Compound & expt. & Method & Volume [Å³/atom] \\
\hline
A15 Ta & Ta (P-421m): volume 18.44 Å³/atom (295 K, diffraction) & EAM (force field) & 18.3 \\